[r²SCAN0] AlPS4 (space group I-4): calculated width of the largest electronic gap close to E_F = 4.550 eV, calculated occupied-unoccupied gap = 4.550 eV
[PBE] Au4Ag(0 0 1) (space group Immm), 14.7 Å thick film: mean NN distance = 2.875 Å, film thickness measured between the outermost atomic centers = 12.99 Å, closest atom–atom distance = 2.849 Å
[r2SCAN] MnFe2 (space group P-3m1): calculated band gap = 0.0 eV
[LDA] BN (space group P-6m2): calculated minimum direct energy gap = 4.263 eV [experiment: BN (hexagonal (h-BN), P63/mmc): smallest direct gap = 6.45 eV (film, doped, 300 K, photocurrent excitation spectroscopy)]
[r2SCAN] PdSeS (space group Pca21): calculated occupied-unoccupied gap = 0.017 eV
[PBE] Cd2SnGeO6 (space group R3), neutral Sn vacancy defect, 40 atoms per supercell, pure elements as reference: formation enthalpy = 8.8 eV
[PBE] CsCdF3 (space group R-3m), Au-for-Cd substitution, +3% biaxial strain in the (111) plane (indexed on the ordered cell), 25% Au doping: total spin magnetic moment of the cell = 1 μ_B, largest atomic spin magnetic moment = 0.596 μ_B
[PBE] Ga2AlAs3 (space group P3m1), neutral As vacancy defect (next to 4 Ga), 24 atoms per supercell, pure elements as reference: formation enthalpy = 2.9 eV
[r²SCAN+D3(BJ)-ATM] zinc-blende SiC, In-for-Si substitution, site fraction 1/27: largest atomic spin magnetic moment = 0.088 μ_B
[PBEsol] W (space group Im-3m), (110) surface, 13.4 Å film: density of states within about 0.2 eV of the Fermi energy = 0.620 states/eV per atom
[r2SCAN] GaAlAsBi (space group R3m), (11-20) surface, 12.6 Å film: calculated minimum direct energy gap = 0.527 eV
[r2SCAN] InGa2B3N3P3 (space group P31m): calculated band gap = 0.5 eV
[PBEsol] Zr2NbC2N (space group P-3m1): C33 = 483.0 GPa, C44 = 210.1 GPa, VRH Poisson's ratio = 0.219, polycrystalline longitudinal sound velocity = 8.429 km s⁻¹, shear sound speed (polycrystalline) = 5.057 km s⁻¹, θ_D^el = 731.0 K
[PET-OMAD-S (machine-learned potential)] OsSe2 (space group Pa-3), neutral Os vacancy defect, 24-atom supercell, Os-rich conditions: formation enthalpy = 1.1 eV
[PBE] NbMoS3Se, Cl substituting for S (site 1 of 3) in a sheet, 8.33% Cl (remark: doubtful): work function Φ = 5.8 eV
[LDA] Zr2TaC2N(0 0 1) (space group I4/mmm), 6.8 Å thick film: work function Φ = 3.2 eV
[PBE] Sc2TaNbO8(0 1 0) (space group Cmmm), 6.9 Å thick film: mean NN distance = 1.972 Å, film thickness measured between the outermost atomic centers = 6.229 Å, closest atom–atom distance = 1.888 Å
[PET-OMat-S (machine-learned potential)] WTiC2 (space group P-6m2), neutral Ti antisite on the W site, 32 atoms per supercell, pure elements as reference: formation enthalpy = -1.2 eV
[PBEsol] MnP-type NiSi (space group Pnma), (001) surface, 8.3 Å film: surface energy γ = 2.1 J/m2
[LDA] bcc Mo: density of states within about 0.2 eV of the Fermi energy = 0.615 states/eV per atom, mean Fermi velocity ⟨v_F⟩ = 8.198 10⁵ m/s
[PBE] Ge3Si2C(0 1 0) (space group Cm), 3.6 Å thick film (remark: doubtful: it includes the strain energy of another functional's geometry): surface energy γ = 0.7 J/m2
[r2SCAN] B19 MoIr (space group Pmma), (100) surface, 11.1 Å film: calculated band gap = 0.0 eV [experiment: bulk MoIr (Pmma): band gap = 0 eV (a metal, no gap)]
[r2SCAN] Hf5CN4 (space group I4/m), neutral Hf vacancy defect (next to 2 C and 4 N), 30-atom supercell: density of states within about 0.4 eV of the Fermi energy = 0.215 states/eV per atom
[PBEsol] GeSi2N4 (space group Pm), neutral Ge vacancy defect (site 2 of 2), 42-atom supercell (remark: doubtful: the moment doesn't fit the electron count, so bands are partly filled on this k-mesh): calculated width of the largest electronic gap close to E_F = 3.013 eV, calculated occupied-unoccupied gap = 0.000 eV
[WC] WMoSi4 (space group C2/m), (100) surface, 3.9 Å film: work function Φ = 4.5 eV
[r2SCAN] Sn8Se3S5 (space group Cm) (remark: doubtful: it includes the strain energy of another functional's geometry): formation energy = -0.5 eV per atom
[PBE] α-RbAlF4 (space group P4/mbm): cell length a = 5.229 Å, cell parameter along the c axis = 6.421 Å, ρ_calc = 3.565 g/cm³, mean NN distance = 2.015 Å, closest atom–atom distance = 1.792 Å [experiment: a = 5.138, c = 6.291 Å (diffraction)]
[rev-vdW-DF2] MoB4(1 1 0) (space group Immm), 7.6 Å thick film: density of states within about 0.2 eV of the Fermi energy = 0.269 states/eV per atom
[PBE+D3(BJ)] RbKCl2(11-20) (space group R-3m), 11.3 Å thick film: IP = 5.7 eV
[r2SCAN] rock-salt HfN: density of states within about 0.2 eV of the Fermi energy = 0.302 states/eV per atom, mean Fermi velocity ⟨v_F⟩ = 11.02 10⁵ m/s
[PBEsol] RhPtO4 (space group Cmmm): cell length a = 6.338 Å, b = 6.379 Å, cell parameter along the c axis = 3.128 Å, ρ_calc = 9.507 g/cm³, mean NN distance = 1.960 Å, closest atom–atom distance = 1.957 Å
[LDA] C49 TiSi2(0 0 1), 5.3 Å thick film (remark: doubtful: it includes the strain energy of another functional's geometry): surface energy γ = 2.0 J/m2